Simulation summary

DFT-r2SCAN gives FeSi-type RuSi (P213) a net spin moment of 0.00 μ_B/atom.
r2SCAN+rVV10 predicts that the (010) surface of GdHg15Be4AsSe19 (P1) (remark: perhaps lowered by a distortion) has a surface energy γ of 0.37 J m⁻².
r2SCAN, against HSE06's band edges gives lithium at the magnesium position in Mg3P2 (Ia-3) an acceptor charge transition level referenced to the VBM of 0.42 eV and a depth of the deepest CTL from the closest band edge of 0.42 eV.
DFT-r2SCAN gives a (03-31)-oriented V3GaSi5 surface (P3_121) a surface energy γ of 1.98 J m⁻².
a fit to the RPA's screening (on r2SCAN's bands) predicts that Be2GaGeSiN5 (P2_1) has a reciprocal screening length of 1.45 Å⁻¹.
DFT-r2SCAN gives otavite (CdCO3) a V/N of 11.5 Å3/atom. In the lab, CdCO3 (R-3c) shows a volume of 11.39 Å³/atom (diffraction).
DFT-r2SCAN predicts that CuGa5S8 (P-4) has a ρ of 3.85 g/cm^3, a formation energy with respect to competing phases of 12 meV per atom and a crystal binding energy relative to isolated atoms of 3.76 eV per atom.
DFT-PBEsol gives La3Mg3Ni2Zn (P-62m) a B0 of 57 GPa.
r2SCAN+rVV10 gives Li2ZnSe2 (P-4m2) a V/N of 19.5 Å3/atom.
DFT-r2SCAN predicts that a (1 0 -1)-oriented BaIrAs2 surface (P2_1/m) has a work function Φ of 3.86 eV.
DFT-r2SCAN predicts that Hf15NbGe16 (Cm) has a net spin moment of 0.00 μ_B/atom.
DFT-r2SCAN predicts that the (010) surface of La2OsPtAl2 (Pmc21) has a work function Φ of 2.70 eV.
r2SCAN+rVV10 predicts that CaSc2O4 (Pnma) has a ρ of 3.96 g/cm^3, a formation energy with respect to competing phases of -24 meV per atom and a crystal binding energy relative to isolated atoms of 6.91 eV per atom. Experiment gives CaSc2O4 (Pnma) a density of 3.89 g/cm³.
DFT-r2SCAN gives Mg2CdS3 (I4/mmm) a ΔHf of -1.34 eV per atom.
DFT-r2SCAN predicts that Ba4TcO6 (P4/mmm) has a ΔHf of -2.62 eV per atom.
r2SCAN+rVV10 predicts that Sr3PbSe3S (Pm-3m) has a net spin moment of 0.00 μ_B/atom.